Calculated properties

Crystal  Space group  System  Functional  Remark  Result  measured
body-centered cubic potassium  -  substitutional strontium (SrK), 1 in 32  PBE  -  density of electronic states g(E) within roughly 0.4 eV on either side of the Fermi level 0.807 states/eV per atom  -
MgZn4S5  R3m  -  PBE  -  cell length a 3.882 Å; length of lattice vector c 47.70 Å; ρ_calc 3.571 g/cc; mean NN distance 2.366 Å; closest atom–atom distance 2.356 Å  -
bcc tungsten(1 1 0) surface  -  11.2 Å film  PBE  -  density of electronic states g(E) within roughly 0.2 eV on either side of the Fermi level 0.698 states/eV per atom  -
InAlSb2(11-20) surface  R3m  6.8 Å film  PBE0@PBE  -  electron affinity χ 4.1 eV  -
silver copper sulfide(1 0 0) surface  Cmcm  5.9 Å film  PBE  -  ionisation energy 5.4 eV  -
3R-molybdenum disulfide  R3m  -  PBE+D3(BJ)  -  cell length a 3.152 Å; length of lattice vector c 17.96 Å; ρ_calc 5.161 g/cc; mean NN distance 2.399 Å; mean interlayer distance 5.987 Å  a = 3.16, c = 18.45 Å (rhombohedral), density = 5.0098 g/cm³ (3R, single crystal)
GeSi2C2Sn  Cm  neutral germanium vacancy (VGe), 36-atom cell  r2SCAN  -  mean outward NN displacement Δr around the defect -0.207 Å; displacement d_max of the most displaced host atom 0.401 Å  -
In3Ga4P5As2  Cm  neutral phosphorus vacancy (VP) (site 3 of 5), 28-atom cell, from the pure elements  PBEsol  doubtful: it includes the strain energy of another functional's geometry  defect formation enthalpy ΔH_f 2.5 eV  -
AlIr  R-3m  (11-20) surface, 7.0 Å film  PBE  -  electron work function 4.4 eV  -
Fe5Co(0 1 0) surface  Cmmm  17.9 Å film  BLYP  -  net magnetization 2.3 Bohr magnetons per atom  -
chalcopyrite silver indium selenide(1 1 0) surface  -  6.6 Å film  PET-OMAD-S+D3(BJ) (machine-learned potential)  -  surface energy σ 0.5 J/m²  -
Mg2PCl(11-20) surface  P-6m2  4.5 Å film  LDA  -  electron affinity χ 3.8 eV  -
Ca2CdC3N6  C2/m  -  rev-vdW-DF2  -  ΔH_f -0.7 eV/atom  -
aluminum nitride(1 1 0) surface  F-43m  4.6 Å film  HSE06  -  electron affinity χ 3.0 eV  AlN (P63mc): electron affinity = 1.9 eV
PtCoAl(1 0 0) surface  I4mm  5.5 Å film  LDA  -  net magnetization 0.5 Bohr magnetons per atom  -
AlIn3N2P2  Cm  -  HSE06  doubtful: it includes the strain energy of another functional's geometry  In2NP–Al2NP mixing energy (Pmc21 endmembers as reference) 44.87 meV/atom  -
rock-salt vanadium carbide  Fm-3m  nitrogen on the carbon site (N_C), 1 in 16  r2SCAN  -  substitutional energy -1.3 eV  -
C  R-3m  sheet, 2 layers  rev-vdW-DF2  -  mean NN distance 1.423 Å; z_max − z_min of the atomic positions 3.491 Å; mean interlayer distance 3.491 Å  -
L12 Fe3Ni  -  -  PBE  -  ρ_calc 8.099 g/cc; mean NN distance 2.541 Å; cell length a 3.593 Å; mean nearest-neighbour (NN) distance of nickel for a coordination number of 12 2.541 Å; mean nearest-neighbour (NN) distance of iron for a coordination number of 12 2.541 Å  -
PbGe  F-43m  -  PBE  -  cell length a 6.424 Å; ρ_calc 7.011 g/cc; mean NN distance 2.782 Å; mean nearest-neighbour (NN) distance of lead for a coordination number of 4 2.782 Å  -
Ti3Co3GeSi2  P-6  -  PBEsol  -  density of electronic states g(E) within roughly 0.4 eV on either side of the Fermi level 0.749 states/eV per atom  -
stage-1 LiC6(10-10) surface  -  11.2 Å film  PBE  -  electron work function 5.5 eV  -
half-Heusler YAuSn(1 1 0) surface  -  9.4 Å film  PBE  -  electron work function 3.8 eV  -
titanium dioxide(0 0 1) surface  Pnma  18.0 Å film  PBEsol  -  ionisation energy 6.6 eV  TiO2 (P42/mnm): ionisation energy = 7.36 eV (single crystal, (001) face, photoelectron spectroscopy)
BaSrNF  R3m  -  SevenNet-l3i5 (machine-learned potential)  -  min. optical phonon freq. at Γ (imag. as negative) 74.08 1/cm  -
alpha-germanium telluride(11-20) surface  R3m  4.2 Å film  HSE06@PBE  -  ionisation energy 4.5 eV  -
cubic aluminum antimonide(1 1 0) surface  -  8.8 Å film  PBE  -  electron affinity χ 4.1 eV  electron affinity = 3.65 eV (single crystal, (110) face, photoelectric threshold minus gap)
B2 AlRu  -  scandium on the aluminum site (ScAl), 6.25% Sc  PBEsol  -  cell length a 2.990 Å; mean dopant-site bond length (CN = 8) 2.654 Å; change in average atomic volume 1.380 %  -
HfZrS4(0 1 0) surface  P2_1/c  6.3 Å film  PBEsol  -  electron affinity χ 4.6 eV  -
Mg3P2  P-3m1  (11-20) surface, 12.4 Å film  PBEsol  -  ionisation energy 4.3 eV  -
CsInTe3  P21/c  (010) surface, 6.6 Å film  PBEsol  -  ionisation energy 4.5 eV  -
CsKBr2(11-20) surface  R-3m  9.9 Å film  WC  -  electron affinity χ 1.7 eV  -